| Compound | Symmetry | observed | Method | Formation energy per atom [eV/atom] |
|---|---|---|---|---|
| La-Ni-Zn-Sn compound La6NiZnSn | Immm | - | r2SCAN | -0.35 |
| CaSi5P5F2 | P-3m1 | - | r²SCAN+rVV10 | -1.09 |
| Zr-Mn-Al compound Zr2MnAl3 | P63/mmc | - | r2SCAN | -0.54 |
| Fe2Sc4Si3B | Cm | - | r2SCAN | -0.60 |
| La-Y-Co compound LaY4Co2 | C2/c | - | PBE | -0.14 |
| Ba-Ca-Sn-Bi compound Ba3Ca3SnBi2 | P-62m | - | r²SCAN+rVV10 | -0.93 |
| VMn3PN5 | P21 | - | r2SCAN | -0.75 |
| GaMgSbTe | Pmm2 | - | r²SCAN+rVV10 | -0.58 |
| zirconium tantalum silicide ZrTa2Si | I41/amd | - | PBE | -0.50 |
| NiAs-type zirconium monotelluride | P63/mmc | - | r2SCAN | -0.96 |
| RbMn6As7O24 | P21/m | - | r²SCAN+U | -1.76 |
| Sc-Pb compound Sc2Pb | Pnma | - | r2SCAN | -0.48 |
| CuLuP2Se6 | P21 | - | r²SCAN+rVV10 | -0.62 |
| radium actinium sulfide RaAc2S4 | I-42d | - | r2SCAN | -2.47 |
| magnesium nickel oxide MgNi5O6 | C2/m | - | r²SCAN+U | -1.54 |
| copper iron chromium sulfide CuFe2CrS5 | P21/c | - | r2SCAN | -0.65 |
| Li5MnO4 | Aea2 | - | r2SCAN | -2.02 |
| CsCoCl4 | P4/mmm | - | r²SCAN+U+rVV10 | -1.19 |
| tin(IV) iodide | P-43m | SnI4 (cubic, Pa-3): formation enthalpy = -206.3 kJ/mol (298 K) | r²SCAN+rVV10 | -0.37 |
| Gd-Ir compound GdIr5 | P6/mmm | - | r2SCAN | -0.29 |
| RbTiCl3 | C2/m | RbTiCl3 (phase not stated): formation enthalpy = -246.6 kcal/mol, or -2.139 eV/atom | r²SCAN+U+rVV10 | -2.07 |
| yttrium manganese oxide Y5Mn2O12 | C2/m | - | PBE | -2.94 |
| 10H-SiC | P3m1 | SiC (phase not stated): formation enthalpy = -65.3 kJ/mol (298 K, marked uncertain) | r2SCAN | -0.30 |
| zinc telluride | P-43n | ZnTe (F-43m): formation enthalpy = -119.2 kJ/mol (experimental value from handbooks) | PBE | -0.16 |